Relaxed structures from a DFT study of AlSb (F-43m) with Sn on 6.25% of the Al sites (1.1×10²¹ cm⁻³); periodic array of neutral dopants, at the undoped r2SCAN+rVV10 lattice

They can include metastable forms, forms that only their symmetry keeps from distorting, and reference structures, such as a clean host or a free molecule. Many lattices were held, and may come from another functional.

A doped cell (Al15SnSb16), relaxed in r2SCAN on the undoped crystal's lattice:
{"group": "I-43m", "cell": {"a": 12.316}, "sites": [["Al", "6b", 0, 0, 0.5], ["Al", "24g", 0.001, 0.2522, 0.7478], ["Sb", "8c", 0.134, 0.134, 0.134], ["Sb", "24g", 0.1241, 0.1241, 0.6249], ["Sn", "2a", 0, 0, 0]]}

A doped cell (Al15SnSb16, net moment 0.7 μB), relaxed in r2SCAN on the undoped crystal's lattice:
{"group": "I-43m", "cell": {"a": 12.316}, "sites": [["Al", "6b", 0, 0, 0.5], ["Al", "24g", 0.0009, 0.2523, 0.7477], ["Sb", "8c", 0.1341, 0.1341, 0.1341], ["Sb", "24g", 0.1241, 0.1241, 0.6251], ["Sn", "2a", 0, 0, 0]]}
